| crystal | symmetry | case | method | remark | result | expt. |
|---|---|---|---|---|---|---|
| Al4 Cu1 Ni3 | P4/mmm | platinum at the nickel position (site 2 of 3), sublattice concentration 1/12 | DFT (PBEsol) | - | energy of substitution -0.63 eV | - |
| CoFe | - | (100) film, about 8 Å thick, with Mn for the outermost Fe | DFT-LDA | - | density of states within about 0.2 eV of the Fermi energy 0.975 states/eV per atom; largest atomic spin magnetic moment 4.023 μ_B | - |
| GaInAsBi | P3m1 | (11-20) surface, 4.3 Å film | DFT (PBEsol) | - | surface formation energy 0.37 J m-2 | - |
| C2 Mo1 Si1 | P6$_{3}$mc | - | PET-MAD-S 1.6 (machine-learned potential) | - | ΔH$_{f}$ 0.21 eV per atom | - |
| β-TaNO | - | molybdenum at the tantalum position, sublattice concentration 1/8 | AM05+U | doubtful | calculated largest eigenvalue gap in the neighborhood of the Fermi level 0.844 eV | undoped TaNO (P21/c): band gap = 2.5 eV |
| InGaN2 | Cm | - | HSE06@PBE | - | calculated VBM–CBM gap 1.66 eV | In0.5Ga0.5N (alloy, wurtzite, P63mc): band gap = 1.75 eV (film, 295 K, optical absorption) |
| Sc1 Sn3 | P6$_{3}$/mmc | (0001) surface, 11.3 Å slab | vdW-DF-cx | - | electron work function 3.97 eV | - |
| O5 Ta2 | Cmmm | (010) surface, 6.5 Å slab | r2SCAN+D3(BJ)-ATM | - | surface formation energy 0.93 J m-2 | - |
| Ni5 Zr1 | F$\bar{4}$3m | neutral vacant nickel site (6-fold site), cell size N$_{atoms}$ = 24 | optB88-vdW | - | total magnetization of the cell 0.004 μ_B; largest atomic spin magnetic moment 0.002 μ_B | - |
| stishovite (SiO2) | P42/mnm | - | DFT (PBE) | - | volume per atom 8.1 Å³ per atom | volume = 7.77 Å³/atom (diffraction) |
| ordered W$_{0.4}$Mo$_{0.6}$ | Fmmm | (010) surface, 8.9 Å slab | DFT-LDA | doubtful: it includes the strain energy of another functional's geometry | surface formation energy 3.41 J m-2 | - |
| Ge4SSe2Te | Pm | neutral Se vacancy (site 2 of 2), 32-atom cell | r2SCAN+rVV10 | - | avg. 1NN radial relaxation around the defect (+ outward, − inward) -0.469 angstrom; largest atomic shift in the host crystal 0.541 angstrom | - |
| Mo3 Nb1 S8 | P$\bar{6}$m2 | neutral sulfur self-interstitial, 36-atom supercell, referenced to the pure elements | PBE+D3(BJ) | - | defect formation energy 1.75 eV | - |
| Re1 S1 Te1 | F$\bar{4}$3m | - | SevenNet-0 (machine-learned potential) | - | ΔH$_{f}$ -0.41 eV per atom | - |
| antifluorite Li$_{2}$O | - | (110) surface, 13.1 Å slab | DFT (PBE) | - | surface formation energy 0.92 J m-2 | - |
| K1 N3 | C2/m | - | DFT (PBEsol) | - | calculated VBM–CBM gap 4.32 eV | - |
| C1 Nb1 | I4/mmm | tantalum at the niobium position, doped at 1 in 16, biaxially strained by +0.75% in the (001) plane | DFT (PBE) | - | lattice parameter a 3.189 angstrom; c lattice constant 4.467 angstrom; ⟨d⟩ from the doped site to its 6 NNs 2.237 angstrom; relative change in volume per atom 0.011 % | - |
| Ga2GeSiO7 | Cm | (010) surface, 4.1 Å film | PBE+D3(BJ) | - | valence band maximum below the vacuum level 6.23 eV | - |
| Mg2 S3 Sn1 | P$\bar{3}$m1 | (10$\bar{1}$0) surface, 9.8 Å slab | PET-OMat-S (machine-learned potential) | - | surface formation energy 0.63 J m-2 | - |
| rhombohedral CdSnO$_{3}$ | - | (11$\bar{2}$0) surface, 5.5 Å slab | DFT (PBE) | - | calculated VBM–CBM gap 1.41 eV | bulk CdSnO3 (ilmenite, R-3): band gap = 3.07 eV |
| Cd3 Hg1 Mg1 Se5 | Cm | - | r2SCAN meta-GGA | - | average distance between Mg and its 4 nearest neighbours 2.583 angstrom | - |
| Co2 Hf1 Si2 | I4/mmm | (100) surface, 7.4 Å slab | DFT (PBE) | doubtful: it includes the strain energy of another functional's geometry | surface formation energy 2.57 J m-2 | - |
| Al1 N1 | - | (10$\bar{1}$0) surface, 10.8 Å slab | DFT-LDA | doubtful: it includes the strain energy of another functional's geometry | surface formation energy 2.41 J m-2 | - |
| Br1 Cu1 H1 Li1 | R3m | - | DFT (PBE) | - | calculated VBM–CBM gap 2.27 eV | - |